Calculated properties

## BaSiN2 in P3m1, no. 156, in the PbSiN2 lattice
HSE06 results
computed Eg: 0.72 eV
lab value: unstrained BaSiN2 (Cmce): band gap = 4.1 eV (powder, diffuse reflectance)

## YAuCu4 in F-43m, no. 216, +4.5% equibiaxial strain in (001)
PBEsol results
computed Eg: 0.00 eV

## Ge3SSeTe in P3m1, no. 156, -1.5% equibiaxial strain in (11-20)
HSE06@PBE results
remark: doubtful: the k-points may have missed a band edge, or a crossing of bands
computed Eg: 0.57 eV

## calcite-type AlBO3 in R-3c
HSEsol results
computed Eg: 7.74 eV

## BiSbSe2Te, sheet
HSE06 results
computed Eg: 1.33 eV

## FeSi-type RuSi in P213, no. 198, -1.5% equibiaxial strain in (001)
rSCAN results
computed Eg: 0.17 eV
lab value: unstrained RuSi (P213): band gap = 0.26 eV (electrical transport)

## Au3Cu3Sb2 in Pmm2
LAK results
computed Eg: 0.00 eV

## InAl2Sb2As in Imm2, no. 44
r2SCAN results
computed Eg: 1.18 eV

## GaB3N4 in Imm2, no. 44, P = 3 GPa
HSE06@PBE results
computed Eg: 2.58 eV

## Pb2ZrTiO6 in P4mm
HSE03 results
computed Eg: 3.43 eV

## PbSrZr2O6 in Cmmm, no. 65
PBE0@PBE results
computed Eg: 5.03 eV

## YCu3Se3 in R-3, no. 148
PBEsol results
computed Eg: 0.95 eV
lab value: YCu3Se3 (trigonal, P-3): band gap = 0.88 eV (thermal gap from conductivity)

## Mg3ZnO4 in C2/m, C2/m order with 42% unlike pairs
HSE06 results
computed Eg: 4.81 eV

## MgCr4Se8 in R3m
HSE06 results
computed Eg: 0.00 eV

## ScNbO4 in P-4m2, no. 115
HSE06 results
computed Eg: 3.31 eV
lab value: ScNbO4 (monoclinic wolframite-type, P2/c): band gap = 4.8 eV (powder, UV-vis diffuse reflectance)

## GaS, sheet, in the GaSe lattice
HSE06@PBE results
computed Eg: 2.26 eV